Ga3SeS2, sheet by PBE => mixing energy relative to isostructural GaSe and GaS sheets 3.142 meV/atom
Hf8Al3Ge (P422) by PBEsol (remark: doubtful) => E_mix (ref. Hf2Ge and Hf2Al, both I4/mcm) -9.167 meV/atom
TiSiGe (Fdd2), (100) surface, 4.9 Å film by PBEsol => average DOS within approximately ±0.2 eV of the Fermi level 0.503 states/eV per atom
alpha-quartz-type BeF2 by PBEsol => mean atomic volume 11.5 Å^3/atom [observed: volume 11.21 Å³/atom (100 K, diffraction)]
HfTi2C3 (P-3m1), neutral interstitial oxygen (O_i), calculated in a cell of 24 atoms by SCAN => average DOS within approximately ±0.4 eV of the Fermi level 0.150 states/eV per atom
Mg4I5Br3, 2D form by LDA (remark: doubtful: the cell and its end members may not have kept one structure) => mixing energy relative to isostructural MgI2 and MgBr2 sheets 10.31 meV/atom
GeBi2Te4 (R-3m), sheet, 2 layers by SCAN => ionisation energy 4.90 eV
BaSrNb2O6 (I4/mmm), N substituting for O, 1 in 18 by LAK => average DOS within approximately ±0.4 eV of the Fermi level 0.229 states/eV per atom
K4Na4AsPCl2 (Pm) by PBEsol => mass per unit volume 2.042 g/cm^3, mean nearest-neighbour distance 2.996 Å, lattice parameter a 8.060 Å, unit cell dimension b 4.888 Å, c-axis length 8.777 Å, angle β between the conventional lattice vectors a and c 90.14 °
Hf3VO8 (Cm) by PET-OMat-S+D3(BJ) (machine-learned potential) => elastic Debye temperature θ_D 373.2 K
YN (P63/mmc), neutral nitrogen monovacancy (V_N), calculated in a cell of 48 atoms by r2SCAN => average outward relaxation of the first-neighbor shell around the defect 0.088 Å, greatest distance moved by any host atom 0.102 Å
MnSi2 (I4/mcm), (101) surface, 3.6 Å film by PBE (remark: doubtful) => work function Φ 4.65 eV
MgZnO2 (R3m), (11-20)-oriented surface, d_slab = 6.5 Å by PBEsol => calculated VBM–CBM gap 2.05 eV [observed: Mg0.5Zn0.5O (alloy): band gap 4.5 eV (film, metastable solid solution)]
Ta5VC6 (C2/m), (100) surface, 19.8 Å film by r2SCAN => average DOS within approximately ±0.2 eV of the Fermi level 0.293 states/eV per atom
Ti2MoCo2Si3 (Cmcm) by r2SCAN => formation enthalpy -0.67 eV/atom
scheelite-type PbWO4, (001)-oriented surface, d_slab = 12.2 Å by PBE => electron affinity 4.06 eV
body-centered tetragonal In, (100)-oriented surface, d_slab = 6.7 Å by PBEsol (remark: doubtful) => average DOS within approximately ±0.2 eV of the Fermi level 0.504 states/eV per atom
ZnTlGaO4 (R3m), nitrogen-on-oxygen substitution (N_O) (next to 1 Ga), substituted fraction x = 1/16 by PBE+D4 (remark: doubtful: it includes the strain energy of another functional's geometry) => ΔE_sub 4.37 eV
Cs2ZrPAs (Immm), (100)-oriented surface, d_slab = 10.4 Å by PBE => work function Φ 2.80 eV
WGeSi (Cmcm), neutral tungsten monovacancy (V_W), calculated in a cell of 36 atoms by PBE => average DOS within approximately ±0.4 eV of the Fermi level 0.165 states/eV per atom
Ba2RuSnO6 (Fm-3m) by r2SCAN (remark: doubtful) => average DOS within approximately ±0.4 eV of the Fermi level 0.345 states/eV per atom, DOS spin polarization near E_F -84.09 %
CuInSSe (Cc), (010)-oriented surface, d_slab = 4.1 Å by optB88-vdW (remark: doubtful: it includes the strain energy of another functional's geometry) => surface energy per unit area 0.47 J m⁻²
orthorhombic Cu2GeSe3 by PET-OMAD-S (machine-learned potential) => formation enthalpy -0.23 eV/atom [observed: formation enthalpy -173.9 kJ/mol (298 K, EMF)]
tetradymite-type Sb2SeTe2 by PBE+D3(BJ) => mean atomic volume 29.7 Å^3/atom [observed: volume 30.32 Å³/atom (302 K, diffraction)]